First-principles data

crystal  symmetry  case  theory  calculated band gap [eV]  measured
ZrSeS  R3m  4 + 4 superlattice  LDA  0.00  ZrSeS (alloy, P-3m1): band gap 1.32 eV (optical absorption)